## Pb3Sn2Ge5 [I-4m2, tetragonal]
DFT-PBE results
energy of formation: 0.16 eV per atom

## V3TiO8 [Cm, monoclinic], -3.6% biaxial strain in the (001) plane
PET-OMat-S (machine-learned potential) results
energy relative to the unstrained cell: 25.36 meV/atom
mean in-plane stress, positive in tension: -9.312 GPa

## MnP-type FeAs [Pnma, orthorhombic], +1.6% biaxial strain in the (001) plane
DFT-PBEsol results
largest spin moment on one atom: 0.999 μB
mean in-plane stress, positive in tension: 4.585 GPa
expt.: unstrained FeAs (orthorhombic MnP-type, Pnma): ordered moment 0.5 μB (powder, for Fe, 12 K, neutron diffraction)

## Zr2HfSn3O9 [Cmmm, orthorhombic]
DFT (LDA) results
remark: doubtful: it includes the strain energy of another functional's geometry
energy of formation: -2.73 eV per atom

## Al2Ga [P-3m1, trigonal], +1.5% shear strain between [1-100] and [0001]
DFT-PBEsol results
mean distance to the nearest neighbour: 2.851 Å
shortest distance from Ga to its first shell of neighbours: 2.870 Å
longest distance from Ga to its first shell of neighbours: 3.001 Å

## Mg2CdZnS4 [P3m1]
DFT-PBEsol results
elastic constant C13: 44.60 GPa
elastic constant C33: 102.7 GPa
elastic constant C44: 16.98 GPa
Poisson's ratio (Hill average): 0.357
longitudinal speed of sound in a polycrystal: 5.193 km/s
transverse speed of sound in a polycrystal: 2.451 km/s

## CuBiH4 [Cmmm]
DFT-HSE06 results
calculated band gap: 0.00 eV

## SnSi3 [P-4m2], +2.25% uniaxial strain along [110], other dimensions held
DFT-PBE results
energy relative to the unstrained cell: 4.294 meV/atom
uniaxial stress, positive in tension: 2.561 GPa

## InAlAs2 [P-3m1]
MACE-MPA-0 (machine-learned potential) results
volume: 21.3 Å³ per atom

## Y4Se3 [R-3m, rhombohedral]
PET-OMat-S (machine-learned potential) results
elastic constant C44: 45.44 GPa
Poisson's ratio (Hill average): 0.292
longitudinal speed of sound in a polycrystal: 4.447 km/s
transverse speed of sound in a polycrystal: 2.412 km/s
elastic Debye temperature: 270.9 K

## IrLaGe [I41md, tetragonal]
DFT-r2SCAN results
bulk modulus: 115 GPa

## TaFeO4 [P21/c, monoclinic]
DFT-PBE results
volume: 11.4 Å³ per atom

## ZrHf4CN4 [Imm2, orthorhombic]
DFT-r2SCAN results
volume: 11.8 Å³ per atom

## Pb2HfTiO6 [P4mm]
DFT-PBEsol results
hole mass (harmonic mean over directions): 0.519 m_e
energy relative to the Pmm2 structure: -7.76 meV/atom

## Zr5CN4 [C2/m, monoclinic]
DFT-PBEsol results
volume: 12.0 Å³ per atom

## InGaPSb [Pmm2], -1.6% biaxial strain in the (001) plane
DFT-PBE results
remark: without LO-TO splitting
top optical phonon: 296 cm⁻¹